Computed values

Q: What does GGA-PBEsol give for Mg3BN3 (magnesium boronitride) (space group P4/mmm) (at a pressure of 10 GPa)?
A: The volume per atom is 9.9 Å³/atom.
In experiments on Mg3BN3 (P63/mmc) at ambient pressure, the volume is 12.46 Å³/atom (diffraction).

Task: estimate the r²SCAN result for Al3As2Sb (space group I-4m2) (-3% (001) biaxial strain).
Answer: volume per atom 24.2 Å³/atom